zinc-blende ZnSe by PBEsol+D3(BJ) -> volume 21.6 Å³/atom; vs measured: volume = 22.76 Å³/atom (diffraction)
chalcopyrite ZnSnP2 in I-42d by HSE06 hybrid DFT -> theoretical band gap 1.68 eV; vs measured: band gap = 1.66 eV (298 K, direct)